DFT results

Q: What does HSE give for a (010)-oriented surface of AlSb (Cm) (9.6-Å-thick slab)?
A: The vacuum work function is 4.39 eV.
In the lab, AlSb (zincblende, F-43m) shows a work function of 4.86 eV.

Task: estimate the r²SCAN result for Bi substituting for Si (next to 1 Ir, 7 Nb and 1 Si) in Nb2IrSi2 (C2/m) (1 in 12).
Answer: energy of substitution 3.15 eV

Q: What does r²SCAN+SOC give for the (100) surface of SrRuIrGa2 (I-4m2) (8.5 Å film) (remark: doubtful: it includes the strain energy of another functional's geometry)?
A: The surface formation energy is 1.52 J/m^2.

Task: estimate the MACE-MPA-0 (machine-learned potential) result for Ir substituting for Rh in TiRhCo2 (P4/mmm) (1 in 8).
Answer: energy of substitution -0.19 eV

Task: estimate the HSE result for the (100) surface of SrAu2ZnGa (I-4m2) (12.9 Å film).
Answer: vacuum work function 3.56 eV

Task: estimate the HSE result for Cs2Rb2AgAuP2 (C2).
Answer: calculated Eg 1.65 eV

Q: What does HSE give for the (010) surface of KSnH (P21/m) (9.2 Å film)?
A: The calculated Eg is 0.60 eV.

Task: estimate the rSCAN result for an Al-for-Si substitution (Al_Si) (site 1 of 2) in HfSiC2 (P63mc) (25% Al doping).
Answer: calculated largest spacing between adjacent energy levels near the Fermi level 0.572 eV and calculated E_LUMO − E_HOMO 0.000 eV

Q: What does r²SCAN-L give for a Sc-for-Ni substitution (Sc_Ni) in ilmenite-type TiNiO3 (25% Sc doping) (remark: not the ground state)?
A: The net spin magnetisation per cell is 5 μ_B and the max. atomic spin moment ms is 1.483 μ_B.

Task: estimate the GGA-PBEsol result for MnCo3B2 (Fmm2).
Answer: D(E) averaged from about 0.2 eV below to about 0.2 eV above EF 0.901 states/eV per atom, spin polarization near the Fermi level -14.16 % and max. atomic spin moment ms 2.134 μ_B

Task: estimate the r²SCAN result for Ru5Cr (Cm).
Answer: D(E) averaged from about 0.4 eV below to about 0.4 eV above EF 0.876 states/eV per atom

Q: What does optB86b-vdW+SOC give for a (111) film of Ti3Ga (about 9 Å thick, with Al for the outermost Ga)?
A: The magnetic moment is 0.25 μB/atom.

Task: estimate the r²SCAN result for Cs4Au4I7Br5 (Cmm2).
Answer: mean atomic volume 39.3 Å3/atom

Task: estimate the r²SCAN+SOC result for V4ZrHf3C6N2 (Pm).
Answer: calculated Eg 0.00 eV

Task: estimate the HSE result for a (110) film of YMnAu4 (about 8 Å thick, with Pd for the outermost Au).
Answer: magnetic moment 0.79 μB/atom

Task: estimate the r²SCAN result for a (100)-oriented surface of EuLi2GeS4 (I-42m) (13.0-Å-thick slab).
Answer: VBM depth below vacuum 4.53 eV

Task: estimate the SevenNet-0 (machine-learned potential) result for a Pt-for-Pd substitution (Pt_Pd) in L12 Pd3V (1/24 substitution).
Answer: energy of substitution -0.37 eV

Task: estimate the HSE result for a Ge-for-Al substitution (Ge_Al) in Al2PtHf6 (P-62m) (1/6 substitution).
Answer: energy of substitution -0.74 eV

Q: What does GGA-PBEsol give for MnScS2 (P4/mmm)?
A: The D(E) averaged from about 0.4 eV below to about 0.4 eV above EF is 0.491 states/eV per atom, the spin polarization near the Fermi level is -38.51 %, the Hill shear modulus is 45.76 GPa, the Hill-averaged Young's modulus is 115.9 GPa, the max. atomic spin moment ms is 3.954 μ_B and the formation energy referenced to the Fm-3m phases of ScS and MnS is -13.48 meV atom⁻¹.

Task: estimate the DFT-LDA result for MgV2O2F6 (C2).
Answer: calculated largest spacing between adjacent energy levels near the Fermi level 2.452 eV and calculated E_LUMO − E_HOMO 0.283 eV

Task: estimate the HSE result for a Ca-for-K substitution (Ca_K) in ordered K0.2Na0.8I (Immm) (1/5 substitution) (remark: doubtful).
Answer: energy of substitution 1.47 eV

Q: What does GGA-PBEsol give for Pd substituting for Co (site 4 of 7) in IrCo6 (P-6m2) (2.08% Pd)?
A: The unit-cell parameter a is 2.543 angstrom, the c-axis length is 28.06 angstrom, the ⟨d⟩ from the doped site to its 12 NNs is 2.573 angstrom and the volume change per atom is 0.735 %.

Q: What does r²SCAN give for a neutral N vacancy (site 3 of 5) in Ga2Al3N5 (R3m) (40-atom cell)?
A: The average outward movement of the atoms coordinating the defect site is -0.065 angstrom and the greatest distance moved by any host atom is 0.074 angstrom.

Task: estimate the HSE result for a neutral Ta vacancy (V_Ta) in Ta2Be17 (R-3m) (38-site supercell).
Answer: D(E) averaged from about 0.4 eV below to about 0.4 eV above EF 0.149 states/eV per atom

Task: estimate the HSE result for I substituting for S (site 2 of 3) in Cu3AsS4 (Pmn21) (1 in 16).
Answer: calculated largest spacing between adjacent energy levels near the Fermi level 1.067 eV and calculated E_LUMO − E_HOMO 0.000 eV
When undoped Cu3AsS4 (Pmn21) is measured, the band gap is 1.24 eV.

Task: estimate the r²SCAN result for a (110)-oriented surface of HC2N3 (Cmc21) (3.9-Å-thick slab).
Answer: surface formation energy 0.31 J/m^2

Q: What does HSE give for a neutral native Al interstitial (Al_i) in Al2Mo3Nb3C4 (P3m1) (48-atom cell, chemical potentials of the pure elements) (remark: doubtful: it includes the strain energy of another functional's geometry)?
A: The defect formation enthalpy ΔHf is 2.46 eV.

Q: What does r²SCAN give for an As-for-Bi substitution (As_Bi) in Pt2Bi2O7 pyrochlore (1/8 substitution)?
A: The calculated largest spacing between adjacent energy levels near the Fermi level is 0.910 eV and the calculated E_LUMO − E_HOMO is 0.910 eV.

Task: estimate the r²SCAN result for a (001)-oriented surface of Pd2Sr3Ge4 (C2/m) (17.5-Å-thick slab).
Answer: nearest-neighbor distance averaged over all atoms 2.730 angstrom, film thickness (nucleus to nucleus) 15.41 angstrom and shortest interatomic distance d_min 2.383 angstrom

Task: estimate the GGA-PBEsol result for a (010)-oriented surface of GaZn3Cu (Cmcm) (5.7-Å-thick slab) (remark: doubtful).
Answer: D(E) averaged from about 0.2 eV below to about 0.2 eV above EF 0.293 states/eV per atom

Task: estimate the MACE-MPA-0 (machine-learned potential) result for V3Ta2Hf2C7 (R3m).
Answer: Hill shear modulus 191.6 GPa, Hill-averaged Young's modulus 475.5 GPa, elastic stiffness constant C11 545.8 GPa, elastic stiffness constant C12 165.1 GPa, elastic stiffness constant C13 200.4 GPa and elastic stiffness constant C33 529.5 GPa

Task: estimate the HSE result for an In-for-vanadium substitution (In_V) in VBa2S4 (I4/mmm) (1/5 substitution) (remark: doubtful: it includes the strain energy of another functional's geometry).
Answer: energy of substitution 1.34 eV